LC-ωPBE gives YAlN₂ (space group P4/mmm) a calculated band gap of 6.67 eV.
HSEsol predicts that Nb₆Si₃S₃TeSe₂ (space group P31m) has a calculated band gap of 0.00 eV.
MGGAC predicts that the (110) face of Ti₂TaGe (space group P4/mmm) (thickness t = 7.0 Å) has a calculated band gap of 0.00 eV.
DFT-HSE06 predicts that Fe2Pd4Ni5 (space group C2/m) has a calculated band gap of 0.00 eV.
DFT-HSE06 gives a slab model of the (112̄0) surface of La₆Co₂Pd (t_film ≈ 14 Å, surface ∥ parent {10-10}_hex, Y replacing the outermost La) a calculated band gap of 0.00 eV.
HSEsol predicts that the (10-10) surface of Sc3Pt2Ag3 (space group P-62m) (6.3 Å film) has a calculated band gap of 0.00 eV.
HSE12 predicts that the (100) face of SrIn₂I₄ (space group C2/m) (thickness t = 6.1 Å) has a calculated band gap of 3.39 eV.
DFT-PBEsol gives Ti₂Co₃Ga (space group P3̄m1) a calculated band gap of 0.00 eV.
DFT (LDA) predicts that the (112̄0) face of UPt₂Sn (space group P6₃/mmc) (thickness t = 10.3 Å) has a calculated band gap of 0.00 eV. When bulk UPt2Sn (ZrPt2Al type, P63/mmc) is measured, the band gap is 0 eV (a metal, no gap).
DFT-r2SCAN predicts that the (100) surface of Ni5Zn2As (space group I4/mmm) (9.0 Å film) has a calculated band gap of 0.00 eV.
DFT-HSE06 predicts that the (001) face of Fe₂GeO₅ (space group Cmcm) (thickness t = 4.7 Å) has a calculated band gap of 0.00 eV.
DFT-r2SCAN predicts that chalcopyrite CdGeP2 (space group I-42d) has a calculated band gap of 1.24 eV. In experiments on it, the band gap is 1.72 eV.
HSE12 predicts that the (001) face of Ag₂SO₃ (space group P2₁/c) (thickness t = 4.7 Å) has a calculated band gap of 4.02 eV. Experimentally, bulk Ag2SO3 (P21/c) has an optical gap of 3.31 eV (powder, UV-vis diffuse reflectance).
DFT-HSE06 gives Ni₆In₂N (space group Fm3̄m) a calculated band gap of 0.00 eV.
DFT-PBEsol gives the (100) face of BaAlSiF (space group P4/nmm) (thickness t = 16.8 Å) a calculated band gap of 0.00 eV.
DFT-HSE06 predicts that MgSc₅Cu₃Ni₃ (space group Imm2) has a calculated band gap of 0.00 eV.
v2-sregTM predicts that the (112̄0) face of PdNiCu₂ (space group R3̄m) (thickness t = 5.2 Å) has a calculated band gap of 0.00 eV.
DFT-r2SCAN predicts that Ta₄NbC₄ (space group I4/m) has a calculated band gap of 0.00 eV.
optPBE-vdW predicts that the (100) surface of Y2IrGe (space group P21/m) (10.7 Å film) has a calculated band gap of 0.00 eV.
DFT-HSE06 gives BiSb₃Te₆ (space group Imm2) a calculated band gap of 0.00 eV. In the lab, BiSb3Te6 (alloy, R-3m) shows a band gap of 0.17 eV (FTIR absorption edge).
DFT (LDA) gives CrNbF6 (space group P4/mmm) a calculated band gap of 0.00 eV.
DFT-HSE06 gives a (101) film of Th2Ge (about 12 Å thick, with Sn for the outermost Ge) a calculated band gap of 0.00 eV.
DFT-HSE06 gives the (110) face of PdAl₄Si (space group I4₁/amd) (thickness t = 6.3 Å) a calculated band gap of 0.00 eV.
DFT-PBEsol predicts that GaAlNSb (space group Cc) has a calculated band gap of 0.40 eV.